Computed values

AlCu2Ru (space group F-43m) by TPSS -> density of states within about 0.2 eV of the Fermi energy 0.377 states/eV per atom, Fermi-surface average of v_F 4.983 10⁵ m/s
TaSe2 (space group R-3m) by LDA -> density of states within about 0.4 eV of the Fermi energy 0.478 states/eV per atom
Cu5Si (space group R32) by PBEsol -> density of states within about 0.2 eV of the Fermi energy 0.282 states/eV per atom, ħω_p (directional average) 6.571 eV, in-plane Drude plasma frequency 6.581 eV, ħω_p,c 6.549 eV, orientationally averaged ρλ figure of merit 9.604 10⁻¹⁶ Ω m², basal-plane resistivity scaling figure of merit (ρ_0λ) 9.090 10⁻¹⁶ Ω m²
NbPt2 (space group Immm), +2% uniaxial strain along [010] by CHGNet 0.3.0 (machine-learned potential) -> volume 16.3 Å³ per atom [experiment: unstrained NbPt2 (Immm): volume = 15.60 Å³/atom (diffraction)]
CN2NbZr2 (space group Imm2) by PBEsol -> density of states within about 0.2 eV of the Fermi energy 0.330 states/eV per atom, Hill shear modulus 172.2 GPa, polycrystalline Young's modulus (Hill) 427.4 GPa, ħω_p (directional average) 6.677 eV, orientationally averaged ρλ figure of merit 8.764 10⁻¹⁶ Ω m², polycrystalline Poisson's ratio ν (Hill average) 0.241
AlGa3N4 (space group P3m1), -2.4% biaxial strain in the (0001) plane by PBEsol -> volume 10.8 Å³ per atom
N3Ti2Zr (space group I4/mmm) by SOGGA -> formation enthalpy -1.89 eV atom⁻¹
Cd2HgSe3 (space group Cc), -0.75% biaxial strain in the (001) plane by MACE-MPA-0 (machine-learned potential) -> volume 30.3 Å³ per atom
C2PSiZr4 (space group P-6m2) by LDA -> volume 15.2 Å³ per atom
AsCaP3Pd2 (space group Imm2), +2.4% biaxial strain in the (001) plane, other dimensions held by r²SCAN -> wavenumber of the lowest-lying optical phonon at the Brillouin zone centre (negative if imaginary) 29.15 1/cm
NaLi3ZrSe4 (space group P-43m) by r2SCAN0 -> theoretical minimum direct energy gap 4.976 eV
Nb7V (space group I4/mmm) by PET-MAD-S 1.6 (machine-learned potential) -> volume 17.7 Å³ per atom
caesium lead bromide (space group R-3c), +3% biaxial strain in the (0001) plane by rSCAN -> theoretical band gap 2.29 eV
BaP2Zr (space group R-3m) by PBEsol -> density of states within about 0.2 eV of the Fermi energy 0.196 states/eV per atom, Fermi-surface average of v_F 5.452 10⁵ m/s, Hill shear modulus 44.66 GPa, polycrystalline Young's modulus (Hill) 112.2 GPa, stiffness matrix element C11 123.8 GPa, stiffness matrix element C12 36.87 GPa
HfO4W (space group I4_1md) by HSE06 (remark: doubtful) -> theoretical minimum direct energy gap 0.887 eV
ScAu2Cd (space group Fm-3m), on the lattice of CeAu2Cd by HSE06 -> density of states within about 0.2 eV of the Fermi energy 0.499 states/eV per atom, Fermi-surface average of v_F 7.921 10⁵ m/s